compound & symmetry & case & functional & remark & result & experiment \\
\hline
tetragonal Rb$_2$Sn$_4$TeI$_8$ & I4/m, no. 87 & - & HSEsol, of the electrons alone, at long wavelengths & - & linear birefringence 0.394; refractive index 2.347 & - \\
RhIr2Sn3 & Pmc21 & spin-orbit: if heavy & the Boltzmann equation for a metal (on r²SCAN's electron-phonon coupling, with PBEsol's spin-orbit correction) & - & phonon-limited electrical resistivity at 300 K (r2SCAN, including any spin-orbit correction) 6.80 micro-ohm cm; electron-phonon resistivity at 300 K along the direction of highest conductivity 2.43 micro-ohm cm; ratio of the largest to the smallest principal resistivity 28.22; electron λ$_{mfp}$ (300 K, r2SCAN, any SOC correction applied) 23.6 nm; Drude relaxation time at 300 K (r2SCAN, with any spin-orbit correction) 26.0 fs; electrical resistivity of a square nanowire 8 nm wide at 300 K (r2SCAN, with any SOC correction) 4.2 micro-ohm cm & - \\
cubic ScCo & Pm$\bar{3}$m, no. 221 & - & r²SCAN, at 300 K with vibrations & - & vibrationally corrected r²SCAN volume at 300 K 15.63 Å3/atom & volume = 15.55 Å³/atom (diffraction) \\
rhombohedral Tm$_6$BiO$_{12}$ & R$\bar{3}$, no. 148 & - & r²SCAN & - & E$_f$ -3.33 eV per atom & - \\
tetragonal ordered Ge$_{0.5}$Si$_{0.5}$C & P$\bar{4}$m2, no. 115 & - & r²SCAN & - & density 4.66 g cm⁻³; energy relative to competing phases 200 meV atom⁻¹; atomization energy per atom 5.89 eV per atom & - \\
HgCd3Se8 & R-3 & (10-11) surface & r²SCAN+rVV10 & - & surface energy per unit area 0.41 J m⁻² & - \\
orthorhombic Rb$_2$Ag$_5$Au$_5$ & Pmmm, no. 47 & - & r²SCAN & - & rigidity modulus 26 GPa; E-modulus 69 GPa & - \\
Y2Bi2O7 & P21 & - & r²SCAN & without LO-TO splitting & highest phonon wavenumber at q = 0 (without LO–TO splitting) 669 1/cm & - \\
triclinic K$_3$Li$_2$AlGe$_2$S$_8$ & P1, no. 1 & temperature: 300 & r²SCAN & - & lattice thermal conductivity along the most conductive direction at 300 K (BTE, r2SCAN) 0.76 W/mK; isotope-pure κ$_{ph}$ at T = 300 K, averaged over directions (BTE, r2SCAN) 0.50 W/mK; four-phonon contribution to the total scattering rate of heat-carrying phonons at 300 K (BTE, r2SCAN) 23.1 %; r2SCAN BTE mean free path Λ$_{50}$ at 50% thermal conductivity accumulation at 300 K 5.6 nm; a-axis lattice thermal conductivity at 300 K (r2SCAN, phonon BTE) 0.40 W/mK; κ$_{lat}$,b (300 K, BTE, r2SCAN) 0.43 W/mK & - \\
trigonal Sc$_5$InSn$_3$Se$_{12}$ & P3m1, no. 156 & - & r²SCAN+rVV10 with the gap of HSE06, with independent particles & - & k$_{film}$(365 nm) 2.42; real part of the film's complex refractive index at 365 nm 3.91 & - \\
cubic Sr$_2$TiTaO$_6$ & Fm$\bar{3}$m, no. 225 & (110) face & r²SCAN+rVV10 & - & vacuum work function 2.79 eV & - \\
hexagonal AlSb & P6$_3$mc, no. 186 & - & perturbation theory (r²SCAN) & - & high-frequency dielectric constant used as input to AMSET 10.2 & - \\
Ti4SnC3 & P63/mmc & - & phonons alone in r²SCAN, at 300 K & - & electron mean free path λ at 300 K (r2SCAN) 9.9 nm & - \\
Cs2CdSnTe4 & C2/c & (001) surface & r²SCAN+rVV10 & - & surface energy per unit area 0.21 J m⁻² & - \\
orthorhombic BaSe$_2$ & C222$_1$, no. 20 & temperature: 600, bands: hse06, carriers: electrons, doping: 19 & AMSET without the carriers' screening of phonons (r²SCAN's bands fitted to HSE06's, with spin-orbit coupling) & - & POP share of the total electron scattering rate at 600 K (pure crystal) 86 %; polar optical phonon scattering rate of electrons in the pure crystal at 600 K 231.5 per ps; AMSET n-type conductivity at 600 K for n = 10¹⁹ cm⁻³ 31 S/cm; n-type Seebeck coefficient S (10¹⁹ cm⁻³, 600 K, AMSET) -496 uV/K & - \\
trigonal ordered Mg$_{0.2}$Zn$_{0.8}$O & P3m1, no. 156 & temperature: 300 & Boltzmann equation in PET-MAD, on a structure that the potential relaxed and DFT didn't & - & MLIP-BTE fraction of phonon thermal conductivity arising from intermode tunneling at 300 K 1.17 %; four-phonon scattering fraction for heat-carrying phonons at 300 K (BTE, MLIP) 9.3 %; cutoff MFP giving half of the total lattice thermal conductivity at 300 K by the BTE with a machine-learned force field 54.0 nm; κ$_L$ along a at 300 K (MLIP, BTE) 30.89 W/mK; κ$_{ph}$,b (300 K, MLIP + BTE) 30.89 W/mK; phonon thermal conductivity along the c axis at 300 K from the BTE with an ML potential 18.96 W/mK & - \\
N1 Pb1 Sc2 & P6₃/mmc & - & phonons alone in r²SCAN, at 300 K & - & electron mean free path λ at 300 K (r2SCAN) 10.9 nm & - \\
hexagonal DyNbB$_4$ & P6/mmm, no. 191 & - & PBEsol & - & rigidity modulus 224 GPa; E-modulus 509 GPa & - \\
monoclinic Zn$_3$TiVN$_5$ & P2$_1$, no. 4 & (011) face & r²SCAN & - & surface energy per unit area 1.65 J m⁻² & - \\
LiVS2 & P-3m1 & - & r²SCAN & - & E$_f$ -1.37 eV per atom & - \\
monoclinic Rb$_4$NaLu$_3$Ta$_2$O$_{12}$ & P2, no. 3 & - & r²SCANh & - & high-frequency dielectric constant 3.14; lowest zone-centre optical mode frequency 44 1/cm; highest Γ-point phonon frequency including LO–TO splitting 718 1/cm & - \\
cubic KGa$_2$F$_6$ & F$\bar{4}$3m, no. 216 & - & r²SCAN & - & degree of current spin polarization (negative when minority-spin dominated) 0.00 %; lowest intraband plasma frequency over all polarization directions 2.88 eV; ω$_p$ (maximum over directions) 2.88 eV; ρλ product 32.6 10⁻¹⁶ Ω m²; ρλ figure of merit along the optimum axis 32.6 10⁻¹⁶ Ω m²; resistivity times electron mean free path along the axis where the product is largest 32.6 10⁻¹⁶ Ω m² & - \\
Ca6N3IBr2 & P-3m1 & - & r²SCAN & - & density 3.72 g cm⁻³; energy relative to competing phases 4 meV atom⁻¹; atomization energy per atom 4.12 eV per atom & - \\
orthorhombic Be$_2$TiO$_4$ & Cmmm, no. 65 & temperature: 300, grain: 20 & Boltzmann equation in PET-MAD, on a structure that the potential relaxed and DFT didn't & - & mean phonon thermal conductivity κ$_{ph}$ at 300 K from the Peierls-Boltzmann equation with a learned interatomic potential 19.12 W/mK; largest principal value of the lattice thermal conductivity tensor at 300 K (machine learning interatomic potential, phonon BTE) 32.49 W/mK; κ$_L$ along the lowest-κ direction at 300 K (MLIP, BTE) 10.75 W/mK; max-to-min anisotropy ratio of the phonon thermal conductivity at 300 K from BTE calculations with a machine-learned force field 3.02; average isotopically pure lattice thermal conductivity at 300 K (BTE, machine-learning potential) 19.25 W/mK; mode-averaged relative phonon linewidth ⟨Γ/ω⟩ (MLFF + BTE, 300 K) 3.16 % & - \\